First-principles data

Task: estimate the r²SCAN result for TaIrSn [P4_2/mmc].
Answer: mean atomic volume 19.9 Å³/atom

Q: What does r²SCAN give for Ti9Si12Se2S [I-4m2]?
A: The mean atomic volume is 15.0 Å³/atom.

Q: What does r²SCAN give for Na2B4N5H [Pnma]?
A: The mean atomic volume is 10.9 Å³/atom.

Task: estimate the r2SCAN+rVV10 result for Ta6RhSe2 [I4/mmm].
Answer: mean atomic volume 18.2 Å³/atom

Task: estimate the r²SCAN result for RbCa2Mo2ReO12 [C2/c].
Answer: mean atomic volume 20.9 Å³/atom

Task: estimate the r²SCAN result for orthorhombic dicobalt phosphide.
Answer: mean atomic volume 10.6 Å³/atom
In experiments on Co2P (Pnma), the volume is 10.92 Å³/atom (diffraction).

Task: estimate the r2SCANh result for Pt35SnS36 [Pmm2].
Answer: mean atomic volume 18.7 Å³/atom

Q: What does r²SCAN give for alpha-rhodium(III) oxide?
A: The mean atomic volume is 10.6 Å³/atom.

Task: estimate the r2SCANh result for HgAl16Sn7O32 [Pm].
Answer: mean atomic volume 13.9 Å³/atom

Q: What does r2SCAN+rVV10 give for Na2Sr3LaCuZn4GeSi4 [R3m]?
A: The mean atomic volume is 22.4 Å³/atom.

Task: estimate the r2SCAN+rVV10 result for Rb4MgO3 [P-1].
Answer: mean atomic volume 22.0 Å³/atom

Task: estimate the r²SCAN result for Na3AgAl4O8 [P-4].
Answer: mean atomic volume 12.3 Å³/atom